Within PET-OMAD-S (machine-learned potential), Ti5VC3 (P31m) is found to have an atomic volume of 12 Å3/atom. CuAgHgSnSe4 (I-4) was studied in r²SCAN, where its atomic volume equals 26 Å3/atom. PtAg3 (Pm-3m) was studied in WC, where its atomic volume equals 16 Å3/atom. Within SevenNet-0 (machine-learned potential), TaPd3 (P63/mmc) is found to have an atomic volume of 16 Å3/atom. In the lab, TaPd3 (I4/mmm) shows a volume of 15.01 Å³/atom (diffraction). Within BEEF-vdW, In2HfN2 (R-3m) is found to have an atomic volume of 19 Å3/atom. orthorhombic copper germanium selenide (Imm2) (+0.5% biaxial strain in the (010) plane) was studied in HSE06, where its atomic volume equals 22 Å3/atom. In experiments on unstrained Cu2GeSe3 (Cc), the volume is 21.48 Å³/atom (293 K, diffraction). Within r²SCAN, NbNi3Si4 (R3) is found to have an atomic volume of 13 Å3/atom. CaCd2C3N6 (C2/m) was studied in LDA, where its atomic volume equals 13 Å3/atom. PbHfO3 (C2/m) was studied in MACE-MPA-0+D3(BJ) (machine-learned potential), where its atomic volume equals 15 Å3/atom. Measurements on PbHfO3 (Pbam) find a volume of 13.97 Å³/atom (diffraction). Within PBEsol, double perovskite strontium aluminum tantalate is found to have an atomic volume of 12 Å3/atom. Within r²SCAN, YScTa (I4mm) is found to have an atomic volume of 24 Å3/atom. B2 YZn was studied in r²SCAN, where its atomic volume equals 23 Å3/atom. When it is measured, the volume is 22.56 Å³/atom (diffraction).